LuZrGa₄ (Imm2) was studied in r2SCAN, where its theoretical band gap E_g equals 0.0 eV.
Sc9Hf11C4N16 (C2/m) was studied in r2SCAN, where its theoretical density equals 9.40 g/cm^3, its decomposition energy ΔE_d (compound minus competing phases) equals 22 meV per atom, its atomization energy per atom equals 7.25 eV per atom and its density of states at the Fermi level equals 0.16 per eV per atom.
GeSi3 (R-3m) was studied in the study of doping limits (r²SCAN+rVV10, against HSE06's band edges), where its n-type doping limit (E_CBM − E_F) equals -0.88 eV.
Within HSE06, Al₄Ge₃O₁₂ (C2/m) is found to have a theoretical band gap E_g of 4.8 eV.
Mo2Re3O2N8H5 (Cm) (carriers: electrons) was studied in HSE06 with spin-orbit coupling where it matters, over all directions, where its electron band mass equals 0.49 mₑ.
WSi2P4 (R3m) was studied in HSE06, where its theoretical smallest valence-to-conduction band separation at the same k-point equals 0.76 eV and its theoretical electronic band gap E_g with SOC included equals 0.40 eV.
defect chalcopyrite CdAl₂Te₄ was studied in r²SCAN+rVV10, where its mean atomic volume equals 32 Å3/atom.
Within PBEsol, Y₂BiTaO₇ (C222₁) is found to have a net magnetic moment μ of 0.0 Bohr magnetons per atom.
A Hᵢ center in YAlO₃ (Ia3̄) was studied in r2SCAN, where its H binding energy (one added atom) equals -2.67 eV, its volume change on inserting one H atom equals 5.1 Å³ and its change in total cell magnetisation on addition of one hydrogen atom equals 1 μ_B.
a (011̄4)-oriented Zr₅TaC₆ surface (P3̄m1) was studied in RPBE, where its energy of hydrogen adsorption with the revised Perdew–Burke–Ernzerhof (RPBE) functional equals -0.47 eV.
Within r2SCAN, La₂(CN₂)₃ (R3̄c) is found to have an E_form of -0.9 eV per atom. Measurements on La2(CN2)3 (phase not stated) find a formation enthalpy of -229 kcal/mol (298 K).
CsMn₆Ir₄As₂ (I4/mmm) was studied in r2SCAN, where its compression modulus equals 74 GPa.
K₁₆Zn₈OTe₁₅ (Pmn2₁) was studied in r²SCAN+rVV10, where its theoretical density equals 3.80 g/cm^3, its decomposition energy ΔE_d (compound minus competing phases) equals 29 meV per atom and its atomization energy per atom equals 2.76 eV per atom.
Within r²SCAN+rVV10, PbBiO₂(IO₃) (Aem2) is found to have a theoretical density of 7.32 g/cm^3 and an atomization energy per atom of 3.59 eV per atom.
Within r2SCAN, Zr3C2O2 (R-3m) is found to have an E_form of -2.1 eV per atom.
Sb₉Te (R3̄m) was studied in r²SCAN+D4, where its E_form equals 0.0 eV per atom.
Within HSE06, NaBa₂YTi₄O₁₂ (P2/c) is found to have an E_form of -3.2 eV per atom.
Ba3In(BO3)3 (R-3) was studied in HSE06, where its net magnetic moment μ equals 0.0 Bohr magnetons per atom.
Within the study of a defect (r²SCAN, along one configuration coordinate), a Ni_Cu center in Li₆Cu₄Be₅Sn₄SiS₂₀ (I4̄) is found to have a full width at half height of the defect luminescence band at room temperature of 0.30 eV and a Huang–Rhys parameter S of the defect center of 6.8.
Within r2SCAN, a (101̄1)-oriented Hf₂TaW₃ surface (P6₃/mmc) is found to have a surface energy σ of 3.0 J/m².
Within rev-vdW-DF2, Bi₂Te₂S (P3̄c1) is found to have a mean atomic volume of 33 Å3/atom. Measurements on Bi2Te2S (R-3m) find a volume of 32.48 Å³/atom (diffraction).
CrGeO₅ (Pc) was studied in HSE06, where its theoretical band gap E_g equals 2.4 eV.
La₆Zr₃N₁₀ (C2/m) was studied in r2SCAN, where its theoretical smallest valence-to-conduction band separation at the same k-point equals 0.99 eV.
Within the study of a defect (r²SCAN, against HSE06's band edges), a N_O center in ordered Mg₀.₈Zn₀.₂O (C2/m) is found to have a mid-gap defect formation energy in the most favourable chemical-potential limit of 2.58 eV.